Fe3Ni3Si2 in Pmmm, (100) plane strained biaxially by -2% / DFT-LDA / magnetic moment 0.8 Bohr magnetons per atom
ordered Ti0.5Zr0.5SeTe, 2D form, constrained to the HfZrSe2Te2 lattice / DFT (PBE) / work function Φ 5.1 eV
NbMoS2Se2 in R3m / PBE+D3(BJ) / V/N 19 Å^3/atom
ZrCrP in Pnma / DFT (PBE) / largest atomic spin magnetic moment 1.730 Bohr magnetons
barium hexaboride in Pm-3m, (110) plane strained biaxially by -3.6% / DFT (PBEsol) / strain energy 35.28 meV per atom / mean in-plane stress (negative in compression) -15.26 GPa
Pb5C3Ge2 in P3m1 / DFT (PBE) / calculated bandgap energy 0.0 eV
cubic germanium telluride in Fm-3m / HSE06 hybrid DFT / calculated minimum direct band gap 0.581 eV
BaLa2TiO6 in R32 / PW91 / calculated bandgap energy 2.3 eV
YNbO4 in P21/c, +2.4% biaxial strain in the (001) plane / r2SCAN meta-GGA / calculated bandgap energy 2.6 eV; vs experiment: unstrained YNbO4 (C2/c): band gap = 4.1 eV (powder, absorption edge and luminescence excitation)
ordered Hg0.5Zn0.5 in R-3m / DFT-LDA (remark: doubtful: it relaxed to a cell whose proportions differ from the given one's by over 8%) / electronic DOS in a window of about ±0.2 eV centered on the Fermi energy 0.326 states/eV per atom / mean carrier speed at the Fermi energy 13.14 10⁵ m/s
NiCu in Cmmm / DFT (PBE) (remark: doubtful: it includes the strain energy of another functional's geometry) / total-energy difference E − E_P4/nmm 47.60 meV per atom
BiSbSeTe2, 2D form, ε_biax = +1% in plane / DFT (PBEsol) (remark: doubtful) / electron affinity 4.4 eV
Co2PtNiSi4 in Pm, (001) plane strained biaxially by -1.5% / PET-OMat-S (machine-learned potential) / V/N 13 Å^3/atom
ordered MgSe0.8Te0.2 in I-4m2 / DFT (PBE) / formation energy -1.2 eV/atom
titanium ditelluride, 2D form / DFT (PBEsol) (remark: without LO-TO splitting) / highest-frequency Γ mode without LO–TO splitting 277 1/cm
Al3InAs4 in P-43m / HSE06 hybrid DFT / calculated minimum direct band gap 2.115 eV
ordered NaMg0.5Cd0.5 in P63/mmc / DFT-LDA / electronic DOS in a window of about ±0.2 eV centered on the Fermi energy 0.502 states/eV per atom
Ta3AlC2 MAX phase / AM05 / formation energy -0.6 eV/atom
ordered Ba0.5Sr0.5TiO3 in Cm / DFT (PBEsol) / V/N 12 Å^3/atom
La2CrO4 in I4/mmm / DFT (PBE) / a 3.900 Å / lattice parameter c 12.42 Å / D_calc 6.923 g/cm3 / average nearest-neighbor distance 2.106 Å
ordered Zr0.5Ti0.5O2 in I-4m2, +3% uniaxial deformation along [001] / DFT (PBE) / calculated bandgap energy 2.3 eV; vs experiment: unstrained Zr0.5Ti0.5O2 (alloy, Pbcn): band gap = 3.65 eV (diffuse reflectance at room temperature)
TiWO5 in I4mm / DFT (PBE) / calculated bandgap energy 0.7 eV
TiVO4 in I-4m2 / PET-OMat-S (machine-learned potential) (remark: without LO-TO splitting) / highest-frequency Γ mode without LO–TO splitting 596 1/cm
AlBN2 in P3m1, -1.2% uniaxial deformation along [0001] / DFT (PBEsol) / strain energy 2.239 meV per atom / σ_uniaxial (tensile > 0) -7.175 GPa